crystal	symmetry	functional	result	experimental value
rocksalt LaSe	-	r²SCAN+rVV10	volume 28 Å³/atom	volume 27.60 Å³/atom (diffraction)
BaAgF₅	I4̄m2, #119	r²SCAN+rVV10	volume 19 Å³/atom	-
Mg3Sb2	P-3m1	r²SCAN+rVV10	density-of-states mass of the electrons 0.68 mₑ; electron mass in the lightest direction 0.22 mₑ; electron mass in the heaviest direction 0.28 mₑ; electrons' distance to the next band at their edge 4.06 eV; density-of-states mass of the holes 0.50 mₑ; hole mass in the lightest direction 0.12 mₑ	hole mass 0.57 m_e (hexagonal, density-of-states)
Li₂PtH₃	Immm, #71	linear response in r²SCAN	electron-phonon coupling λ 0.35	-